tetragonal GaAgAu5 [No. 123] by DFT-LDA (remark: doubtful) → mean density of states in a window of roughly ±0.2 eV centred on EF 0.329 states/eV per atom
orthorhombic NbTi3N2 [No. 44] by r2SCAN meta-GGA (remark: doubtful: the average over energy may be far from the value at the Fermi level itself, and can even change the other way) → mean density of states in a window of roughly ±0.2 eV centred on EF 0.512 states/eV per atom
tetragonal PtAg [No. 129] by HSE06 hybrid DFT → mean density of states in a window of roughly ±0.2 eV centred on EF 0.363 states/eV per atom
In2Se [P-3m1] by r²SCAN+rVV10 → mean density of states in a window of roughly ±0.2 eV centred on EF 0.290 states/eV per atom, mean carrier speed at the Fermi energy 8.539 10⁵ m/s
tetragonal CdAgCa2 [No. 123], cell parameters taken from Ca2AgIn by r²SCAN+SOC → mean density of states in a window of roughly ±0.2 eV centred on EF 0.719 states/eV per atom, mean carrier speed at the Fermi energy 5.595 10⁵ m/s
tetragonal Sc4Y [No. 139] by MVS → mean density of states in a window of roughly ±0.2 eV centred on EF 1.693 states/eV per atom
hexagonal AlB2 [No. 191] by HSE06 hybrid DFT → mean density of states in a window of roughly ±0.2 eV centred on EF 0.108 states/eV per atom
L12 NiPt3, strained +6.75% in shear between [110] and [001] by DFT (PBEsol) → mean density of states in a window of roughly ±0.2 eV centred on EF 1.540 states/eV per atom, mean carrier speed at the Fermi energy 2.945 10⁵ m/s, degree of spin polarisation around EF -41.97 %, maximum local spin moment 0.696 μ_B, tangential stress 8.130 GPa
CuAl2-type In2Ag, -1% isotropic strain within the (001) plane by LAK → mean density of states in a window of roughly ±0.2 eV centred on EF 0.364 states/eV per atom
LaNiP [I41md], on the lattice of LaNiAs by OFR2 → mean density of states in a window of roughly ±0.2 eV centred on EF 0.498 states/eV per atom
monoclinic Zn4PbTe3Se2 [No. 12] by DFT (PBEsol) → mean density of states in a window of roughly ±0.2 eV centred on EF 0.186 states/eV per atom
tetragonal RuV2 [No. 139] by DFT (PBEsol) → mean density of states in a window of roughly ±0.2 eV centred on EF 0.725 states/eV per atom, mean carrier speed at the Fermi energy 4.273 10⁵ m/s, Hill-averaged shear modulus GH 115.7 GPa, Young's modulus E in the Hill approximation 301.9 GPa, C11 435.3 GPa, C12 178.7 GPa
LiZr3 [Pmmn] by DFT-LDA → mean density of states in a window of roughly ±0.2 eV centred on EF 1.059 states/eV per atom
rhombohedral Pt2Mo3Ta3 [No. 155] by HSE06 hybrid DFT → mean density of states in a window of roughly ±0.2 eV centred on EF 0.750 states/eV per atom
LaIrCuZn [R3m], on the lattice of SrIrCuZn by v2-sregTM → mean density of states in a window of roughly ±0.2 eV centred on EF 0.505 states/eV per atom, mean carrier speed at the Fermi energy 4.219 10⁵ m/s
tetragonal GaInLa2 [No. 123] by PBEsol+D3(BJ) → mean density of states in a window of roughly ±0.2 eV centred on EF 0.618 states/eV per atom, mean carrier speed at the Fermi energy 3.306 10⁵ m/s
rhombohedral TiSe2 [No. 160] by r2SCAN meta-GGA → mean density of states in a window of roughly ±0.2 eV centred on EF 0.505 states/eV per atom, mean carrier speed at the Fermi energy 1.374 10⁵ m/s
monoclinic MoSSe [No. 11], cell parameters taken from ZrSSe by r²SCAN+SOC → mean density of states in a window of roughly ±0.2 eV centred on EF 0.623 states/eV per atom
tetragonal RhZrHf2 [No. 123] by MS2 → mean density of states in a window of roughly ±0.2 eV centred on EF 0.929 states/eV per atom, mean carrier speed at the Fermi energy 3.433 10⁵ m/s
RuNiCuAl3 [P4mm] by HSE06 hybrid DFT → mean density of states in a window of roughly ±0.2 eV centred on EF 0.251 states/eV per atom, Hill-averaged shear modulus GH 84.16 GPa, Young's modulus E in the Hill approximation 214.7 GPa, C11 267.3 GPa, C12 120.4 GPa, C13 120.3 GPa
ZrPtS3Te [P3m1], on the lattice of ZrHfS3Te by DFT-LDA → mean density of states in a window of roughly ±0.2 eV centred on EF 0.206 states/eV per atom
orthorhombic NiW2 [No. 65] by AM05 → mean density of states in a window of roughly ±0.2 eV centred on EF 0.729 states/eV per atom
tetragonal ZnRhSc2 [No. 123] by DFT (PBEsol) → mean density of states in a window of roughly ±0.2 eV centred on EF 0.629 states/eV per atom, Hill-averaged shear modulus GH 45.98 GPa, Young's modulus E in the Hill approximation 120.8 GPa, C11 158.7 GPa, C12 88.84 GPa, C13 87.57 GPa
cubic Zr3Mg [No. 221] by r2SCAN meta-GGA → mean density of states in a window of roughly ±0.2 eV centred on EF 1.095 states/eV per atom, Drude plasma energy ħω_p averaged over directions 2.561 eV, product of resistivity and electron mean free path, averaged over directions 20.66 10⁻¹⁶ Ω m²
HfAuCu4 [F-43m], at 4 GPa by HSE06 hybrid DFT → mean density of states in a window of roughly ±0.2 eV centred on EF 0.386 states/eV per atom
tetragonal YMg2Si2 [No. 139] by vdW-DF2 → mean density of states in a window of roughly ±0.2 eV centred on EF 0.421 states/eV per atom
trigonal MoTaSe2Te2 [No. 156] by r2SCAN meta-GGA → mean density of states in a window of roughly ±0.2 eV centred on EF 0.469 states/eV per atom
orthorhombic CoW [No. 51], +1.5% isotropic strain within the (001) plane by LDA+SOC → mean density of states in a window of roughly ±0.2 eV centred on EF 0.869 states/eV per atom, mean carrier speed at the Fermi energy 3.555 10⁵ m/s, strain energy per atom 10.15 meV per atom, average in-plane stress (tensile positive) 8.417 GPa
cubic ZnRhRuV [No. 216] by r2SCAN meta-GGA → mean density of states in a window of roughly ±0.2 eV centred on EF 0.208 states/eV per atom, mean carrier speed at the Fermi energy 2.574 10⁵ m/s
antiperovskite Co4N, uniaxial strain ∥ [111]: +1% by WC → mean density of states in a window of roughly ±0.2 eV centred on EF 1.357 states/eV per atom, degree of spin polarisation around EF -79.78 %, maximum local spin moment 1.913 μ_B; vs observed: Co4N (Pm-3m): ordered moment = 1.75 μB (film, for Co, 17 K, polarised neutron reflectivity at 0.5 T)
tetragonal ZnFeCo2 [No. 123] by TM → mean density of states in a window of roughly ±0.2 eV centred on EF 0.918 states/eV per atom, mean carrier speed at the Fermi energy 2.197 10⁵ m/s, degree of spin polarisation around EF -53.92 %, maximum local spin moment 2.731 μ_B
hexagonal Al2AgAuTi2 [No. 187] by SCAN+rVV10 → mean density of states in a window of roughly ±0.2 eV centred on EF 0.843 states/eV per atom